Computed values

Compound & Symmetry & Case & measured & Theory & Remark & Cell volume per atom [Å^3/atom] \\
\hline
Zr3CuN & Cmcm & - & - & BEEF-vdW & - & 16.8 \\
CuAlS$_2$ & #31 & - & CuAlS2 (I-42d): volume = 18.57 Å³/atom (diffraction) & B1WC & - & 18.2 \\
FeSi-type RuSi & #198 & biaxially strained by -0.75% in the (111) plane & - & GGA-PBEsol & - & 12.8 \\
Na$_3$ClBr$_2$ & #164 & - & - & HSEsol+SOC & - & 24.4 \\
ZnCdGe$_2$P$_3$As & #1 & - & - & GGA-PBEsol & - & 21.6 \\
MnRhPtNi & #47 & - & - & GGA-PBEsol & - & 12.9 \\
Y$_2$Sc$_2$InN$_5$ & #12 & - & - & r²SCAN & - & 13.0 \\
Cd$_2$Ti$_2$SnO$_8$ & #12 & - & - & SevenNet-0 (machine-learned potential) & - & 13.1 \\
Cd4Mg3S2Se5 & R3m & - & - & PET-OMat-S (machine-learned potential) & - & 21.7 \\
ordered Sn$_{0.5}$Ge$_{0.5}$ & #12 & biaxially strained by +0.8% in the (001) plane & - & PET-MAD-S 1.6 (machine-learned potential) & - & 29.2 \\
CH$_2$ClI & #33 & biaxially strained by +0.5% in the (001) plane & unstrained CH2ClI (Pna21): volume = 20.71 Å³/atom (180 K, diffraction) & PET-OMat-S+D3(BJ) (machine-learned potential) & - & 19.4 \\
Ba$_2$IrAu & #160 & biaxially strained by +2.4% in the (0001) plane & - & LDA & - & 35.1 \\
Al3Se2S & P3m1 & at 3 GPa & - & PET-OMat-S+D3(BJ) (machine-learned potential) & - & 21.7 \\
Cd$_6$SnS$_3$Se$_4$ & #8 & biaxially strained by +2% in the (001) plane & - & PET-OMAD-S (machine-learned potential) & - & 22.2 \\
Cd$_2$Mg$_2$SeTe$_3$ & #156 & - & - & SevenNet-l3i5 (machine-learned potential) & - & 33.6 \\
PdSe & #194 & - & PdSe (P42/mbc): volume = 19.50 Å³/atom (153 K, diffraction) & MACE-MPA-0 (machine-learned potential) & - & 19.1 \\
C$_9$H$_4$IN$_3$S$_2$ & #14 & - & - & rVV10 & doubtful: it relaxed to a cell whose proportions differ from the given one's by over 8% & 13.5 \\
Si3Ge6C & R3m & -1% uniaxial strain along [0001] & - & GGA-PBEsol & - & 19.6 \\
Au$_2$CdSiSe$_4$ & #121 & - & - & optB86b-vdW+U & - & 25.6 \\
Ti$_2$MoGe$_2$ & #127 & - & - & GGA-PBEsol & - & 15.2 \\
Pt$_7$Pb & #225 & - & - & GFN1-xTB (tight binding) & - & 17.7 \\
ordered Ge$_{0.75}$Si$_{0.25}$ & #51 & - & - & MACE-MPA-0 (machine-learned potential) & - & 22.5 \\
ordered Zr$_{0.25}$Ti$_{0.75}$Se$_3$ & #8 & -0.5% [100] uniaxial strain & - & GFN1-xTB (tight binding) & - & 18.9 \\
CuAg$_3$Mo$_2$Te$_8$ & #22 & biaxially strained by +2% in the (010) plane & - & r2SCAN+rVV10 & - & 31.8 \\